Simulation summary

Q: What does DFT-HSE06 give for Cu2CdSiS2Te2 (C2) (uniaxial strain ε = -1% along [001])?
A: The volume is 23.5 Å³ per atom.

Task: estimate the DFT-HSE06 result for SrGaB2O6 (R-3).
Answer: theoretical band gap E_g 0.00 eV

Q: What does r2SCAN+D3(BJ) give for ordered K0.5Li0.5BeBi (P-3m1)?
A: The theoretical band gap E_g is 0.75 eV.

Task: estimate the DFT-HSE06 result for CaHfSi2O7 (C2).
Answer: theoretical minimum vertical band gap 6.952 eV

Q: What does r2SCAN+D3(BJ)-ATM give for TiPd2Sn (P4/mmm)?
A: The formation enthalpy is -0.55 eV per atom.

Q: What does DFT-PBEsol give for In2AsN (P4/mmm)?
A: The D(E) averaged from about 0.4 eV below to about 0.4 eV above E_F is 0.436 states/eV per atom and the max. Γ phonon freq. (computed cell) is 260.5 1/cm.

Q: What does DFT-r2SCAN give for MgAl5 (P-62m) (remark: doubtful)?
A: The D(E) averaged from about 0.2 eV below to about 0.2 eV above E_F is 0.398 states/eV per atom.

Task: estimate the M06-SX result for CdAs2 (Pna21).
Answer: theoretical band gap E_g 1.73 eV
Measurements on CdAs2 (I4122) find a band gap of 1.0 eV (approximate value, crystalline).

Q: What does MACE-MPA-0 (machine-learned potential) give for TaAlB (Cmcm)?
A: The volume is 12.6 Å³ per atom.

Task: estimate the DFT-r2SCAN result for IrN2 (P2_1/c) (uniaxial strain ε = -2.4% along [010]).
Answer: strain energy 14.62 meV atom⁻¹ and σ_uniaxial (tensile > 0) -21.86 GPa

Task: estimate the DFT-r2SCAN result for thortveitite-type Y2Si2O7 (biaxially strained by +1.5% in the (100) plane, cell otherwise fixed) (remark: without LO-TO splitting).
Answer: highest-frequency Γ mode without LO–TO splitting 1071 1/cm

Task: estimate the DFT-PBEsol result for Au (Fm-3m).
Answer: second-order elastic constant C44 35.08 GPa, polycrystalline Poisson's ratio ν (Hill average) 0.435, aggregate compressional wave velocity V_P 3.278 km/s, transverse sound velocity v_t of the polycrystalline aggregate 1.110 km/s and Θ_D (elastic) 146.2 K
As measured, it has a C44 of 42 GPa (fcc, 298 K), a Poisson's ratio of 0.42, a longitudinal speed of sound of 3.39 km/s, a transverse speed of sound of 1200 m/s (293 K, hard-drawn) and a Debye temperature of 165 K (fcc).

Q: What does PET-OMat-S (machine-learned potential) give for IrAlCu2 (P4mm)?
A: The volume is 13.0 Å³ per atom.

Q: What does DFT-HSE06 give for MgIn2SnN4 (I-42m)?
A: The theoretical band gap E_g is 1.34 eV.

Task: estimate the DFT-r2SCAN result for CaNb2O6 (C2/m) ((001) plane strained biaxially by +0.5%).
Answer: cell parameter a 10.04 Å, unit-cell edge length b 3.835 Å, c-axis lattice parameter 7.214 Å, ρ 4.289 g/cc, mean NN distance 1.915 Å and shortest bond length from O to its first coordination sphere 1.805 Å
In the lab, unstrained CaNb2O6 (orthorhombic, Pbcn) shows a density of 4.7 g/cm³ (single crystal, directly measured, not X-ray, direct density measurement).

Task: estimate the DFT-HSE06 result for TaMnRu2 (P4/mmm) (remark: without LO-TO splitting).
Answer: highest-frequency Γ mode without LO–TO splitting 272 1/cm

Task: estimate the DFT-r2SCAN result for LuAg2 (I4/mmm) (remark: without LO-TO splitting).
Answer: highest-frequency Γ mode without LO–TO splitting 138 1/cm

Q: What does DFT (LDA) give for BiSeBr (P6_3mc) ((0001) plane strained biaxially by +2.25%) (remark: without LO-TO splitting)?
A: The highest-frequency Γ mode without LO–TO splitting is 185 1/cm.
Experimentally, BiSeBr (Pnma) has a highest zone-centre phonon of 180 cm⁻¹ (film, Raman).

Q: What does DFT-r2SCAN give for TaZnAl2 (I-4m2)?
A: The ρ is 8.059 g/cc, the mean NN distance is 2.662 Å, the cell parameter a is 3.765 Å, the c-axis lattice parameter is 8.730 Å and the avg. NN distance at the Ta site (12 neighbors) is 2.809 Å.

Task: estimate the DFT-HSE06 result for HfScInAl (I4/mmm).
Answer: volume 20.4 Å³ per atom

Task: estimate the DFT-HSE06 result for ordered Sc0.5In0.5N (R-3m).
Answer: theoretical minimum vertical band gap 3.642 eV

Task: estimate the r2SCAN+D3(BJ)-ATM result for AuInSn2 (P4mm) (remark: doubtful).
Answer: mean Fermi speed 9.195 10⁵ m/s

Q: What does DFT-HSE06 give for Nb2Si (I4/mcm) (on the lattice of Mo2Si)?
A: The theoretical band gap E_g is 0.00 eV.

Task: estimate the DFT-r2SCAN result for ordered Sc0.25Ga0.25Al0.5N (P3m1) (uniaxial strain ε = -0.5% along [0001]).
Answer: cell parameter a 3.221 Å, c-axis lattice parameter 10.35 Å, ρ 4.013 g/cc, mean NN distance 1.928 Å, shortest bond length from Sc to its first coordination sphere 2.010 Å and first-shell Sc bond distance (max.) 2.154 Å

Task: estimate the DFT-r2SCAN result for Ir4Sb4TeSe3 (R3) (remark: doubtful).
Answer: effective mass of electrons 0.45 mₑ

Task: estimate the DFT-r2SCAN result for Ca3CdO4 (Pmmm).
Answer: theoretical minimum vertical band gap 3.287 eV

Task: estimate the DFT (LDA) result for CdIn2PbO6 (R3).
Answer: volume 12.9 Å³ per atom

Q: What does PET-OMAD-S (machine-learned potential) give for NaLiTeO4 (I-4) (uniaxial strain ε = +2.4% along [110]) (remark: without LO-TO splitting)?
A: The highest-frequency Γ mode without LO–TO splitting is 770 1/cm.

Task: estimate the DFT-HSE06 result for Sr2Mn2OSe2F2 (I4/mmm) (pressure: 12 GPa).
Answer: theoretical band gap E_g 1.91 eV

Q: What does WC give for SrPtAs (P-6m2) (remark: doubtful: it includes the strain energy of another functional's geometry)?
A: The relative total energy (P63/mmc phase taken as zero) is -4.69 meV atom⁻¹.

Q: What does PET-OMat-S (machine-learned potential) give for Hg7S4Te3 (R3m)?
A: The formation enthalpy is -0.10 eV per atom.

Q: What does DFT-r2SCAN give for C49 HfSi2 (Cmcm) (+0.5% biaxial strain in the (010) plane)?
A: The cell parameter a is 3.674 Å, the unit-cell edge length b is 14.53 Å, the c-axis lattice parameter is 3.660 Å, the ρ is 7.979 g/cc, the mean NN distance is 2.564 Å and the shortest bond length from Hf to its first coordination sphere is 2.701 Å.
Measurements on HfSi2 (Cmcm) find a = 3.672, b = 14.57, c = 3.641 Å (diffraction, on the paper's own axes). Measurements on unstrained HfSi2 (C49, Cmcm) find a density of 8030 kg/m³.